DFT results

With r2SCAN, we obtain for Sr2Sb2O7 [P-1] a volume of 16 Å³/atom.
With r2SCAN, we obtain for tetragonal Ti₂CuSb₃ [P4̄m2, tetragonal] a volume of 20 Å³/atom. When Ti2CuSb3 (P-4m2) is measured, the volume is 22.18 Å³/atom (diffraction).